Computed values

monoclinic VCuI2F [P2/m, monoclinic], cell parameters taken from VCuBr2F / DFT-PBEsol / magnetic moment per atom 0.00 μB per atom
trigonal vanadium diselenide [P-3m1, trigonal], (0001) in-plane biaxial strain of +1.5% / DFT (LDA) / magnetic moment per atom 0.00 μB per atom
rhombohedral Co5Pd [R32, rhombohedral], uniaxial [1-100] strain of -2% / BLYP / magnetic moment per atom 1.43 μB per atom
tetragonal MnPd2Al [I4/mmm, tetragonal] / DFT (LDA) (remark: not the ground state) / magnetic moment per atom 0.00 μB per atom
trigonal ScAu2CrO4 [P-3m1, trigonal] / WC / magnetic moment per atom 0.38 μB per atom
trigonal MnVSb2 [P-3m1, trigonal] / AM05 / magnetic moment per atom 1.03 μB per atom
CoZrH3 [Cmcm] / rev-vdW-DF2 (remark: doubtful) / magnetic moment per atom 0.09 μB per atom
monoclinic TiVO4 [P21/m, monoclinic], -4.5% equibiaxial strain in (100), other strain components zero / DFT-PBE / magnetic moment per atom 0.17 μB per atom
rhombohedral manganese orthotellurate [R-3, rhombohedral], uniaxial [11-20] strain of -1% / DFT-PBEsol / magnetic moment per atom 1.50 μB per atom
orthorhombic CoFe [Imma, orthorhombic] / DFT-PBE / magnetic moment per atom 1.87 μB per atom [observed: CoFe (Pm-3m): saturation moment per atom 2.5 μB (0 K)]
LuCr4Ge2 [P42/mnm] / DFT-PBE / magnetic moment per atom 0.00 μB per atom
Pt3Fe [C2/m] / DFT-PBE (remark: not the ground state) / magnetic moment per atom 0.99 μB per atom [observed: Fe0.25Pt0.75 (alloy, Fm-3m): saturation moment per atom 0.94 μB (4.2 K, magnetization)]